Computed values

Q: What does PBE+U give for Cd₂Ni₂OF₆ (space group Fd-3m)?
A: The lattice constant a is 10.38 Å.

Q: What does PBE+U give for BaV₃O₈ (space group P2₁/m)?
A: The magnetic moment is 0.1 μB per atom.

Task: estimate the MACE-MPA-0 (machine-learned potential) result for Fe7Pt8Ni (space group Cmmm) (-3% biaxial strain in the (001) plane, other dimensions held).
Answer: energy relative to the unstrained cell 39.54 meV/atom and mean in-plane stress, positive in tension -16.65 GPa

Q: What does LDA give for Sc₅Ga₂N₇ (space group C2/m)?
A: The electron effective mass is 0.33 electron masses.

Task: estimate the r2SCAN0 result for ordered MgSn₀.₅Si₀.₅O₃ (space group R3) (lattice fixed to that of Mg₂SnGeO₆).
Answer: theoretical band gap 6.2 eV

Task: estimate the PET-OMAD-S (machine-learned potential) result for Sn₆SSe₃Te₂ (space group Pm).
Answer: shear modulus (Hill average) 22.70 GPa, Young's modulus (Hill average) 58.47 GPa, Poisson's ratio (Hill average) 0.288, longitudinal speed of sound in a polycrystal 3.489 km/s, transverse speed of sound in a polycrystal 1.904 km/s and elastic Debye temperature 209.9 K

Q: What does MACE-MPA-0 (machine-learned potential) give for MoPd2NiGe2 (space group P-4m2) (-2.4% biaxial strain in the (100) plane, other dimensions held)?
A: The energy relative to the unstrained cell is 18.53 meV/atom and the mean in-plane stress, positive in tension is -8.780 GPa.

Q: What does PBEsol give for ScGaAl₂O₆ (space group Cm)?
A: The density is 4.438 g/cm³, the mean distance to the nearest neighbour is 1.886 Å, the lattice constant a is 10.87 Å, the lattice constant b is 2.958 Å, the lattice constant c is 6.402 Å and the β of the conventional cell is 105.7 °.

Q: What does PBEsol give for TiGaSb (space group Fdd2) ((010) plane strained biaxially by +1.6%)?
A: The theoretical band gap is 0.0 eV.

Task: estimate the PBE result for face-centered cubic Cu.
Answer: density of states within about 0.2 eV of the Fermi level 0.305 states/eV per atom and mean Fermi velocity 10.88 10⁵ m/s

Q: What does EAM (force field) give for CoFe (space group R-3m)?
A: The volume is 11 Å³ per atom.
In the lab, CoFe (Pm-3m) shows a volume of 11.66 Å³/atom (diffraction).

Q: What does PBE give for Mg₂ZnO₃ (space group P-6m2) (+2.4% strain along the [1-100] axis, no transverse cell relaxation)?
A: The energy relative to the unstrained cell is 3.379 meV/atom and the uniaxial stress, positive in tension is 4.179 GPa.

Q: What does PBE give for Bi2TiFeO6 (space group Amm2)?
A: The density is 6.552 g/cm³, the mean distance to the nearest neighbour is 1.936 Å, the lattice constant a is 7.160 Å, the lattice constant b is 6.321 Å, the lattice constant c is 6.918 Å and the mean distance from the Ti site to its 6 nearest neighbours is 2.222 Å.

Task: estimate the PBEsol result for TaW₂Mo (space group C2/c).
Answer: volume 16 Å³ per atom

Q: What does MACE-MPA-0 (machine-learned potential) give for Ba4Hf3ZrO10S2 (space group P4mm) (-1% biaxial strain in the (001) plane)?
A: The volume is 17 Å³ per atom.

Task: estimate the EAM (force field) result for TaCoCu (space group Cmcm) (shear strain of +4.5% between the [001] and [010] directions).
Answer: energy relative to the unstrained cell 4.105 meV/atom and shear stress 2.196 GPa